Simulation summary

RuCo2NiSi8 (Cm, no. 8) | MACE-MPA-0 (machine-learned potential) | mean atomic volume: 14 A^3/atom
body-centered cubic Sn, at 0.5 GPa | WC | mean atomic volume: 26 A^3/atom; vs expt.: Sn (I41/amd) at ambient pressure: volume 27.06 Å³/atom (298 K, diffraction)
wurtzite GaSb (P63mc, no. 186) | MS2 | mean atomic volume: 29 A^3/atom
B2 FeRh (Pm-3m) | r²SCAN | mean atomic volume: 13 A^3/atom; vs expt.: volume 13.41 Å³/atom (diffraction)
NaW2S4 (P2/m) | GGA-PBE | mean atomic volume: 20 A^3/atom
Sn2Si5Ge7 (Imm2, no. 44), Imm2 ordering, 29% unlike pairs | GFN1-xTB (tight binding) | mean atomic volume: 24 A^3/atom
In (P63/mmc, no. 194), P63/mmc starting geometry | LDA | mean atomic volume: 25 A^3/atom; vs expt.: In (I4/mmm): volume 26.02 Å³/atom (diffraction)
ordered WSe1.5Te0.5 (Pmn21, no. 31) | PBE+D3(BJ) | mean atomic volume: 21 A^3/atom
Cd3SSe2 (Cc, no. 9) | GGA-PBE | mean atomic volume: 29 A^3/atom
NaNbSe2 (P63/mmc, no. 194) | r²SCAN | mean atomic volume: 20 A^3/atom; vs expt.: volume 20.10 Å³/atom (diffraction)
HfSiC2 (P63mc, no. 186), (10-10)-plane biaxial strain: +1% | GGA-PBEsol | mean atomic volume: 13 A^3/atom
ZnCdHg2S2Te2 (P3m1), +2% biaxial strain in the (0001) plane | Stillinger-Weber (force field) | mean atomic volume: 28 A^3/atom